{"formula": "ordered MoSe1.5Te0.5", "sg": "P3m1, no. 156", "case": "under uniaxial strain of +1% in the [11-20] direction", "xc": "vdW-DF-C09", "calculated E_gap [eV]": 0.58, "expt.": "MoSe1.5Te0.5 (alloy, P63/mmc): optical gap = 1.42 eV (1 layer, photoluminescence peak)"}
{"formula": "CuBaH3", "sg": "Pm-3m", "xc": "DFT-PBEsol", "a-axis length [angstrom]": 3.869, "density ρ [g/cm3]": 5.844, "nearest-neighbor distance averaged over all atoms [angstrom]": 2.095}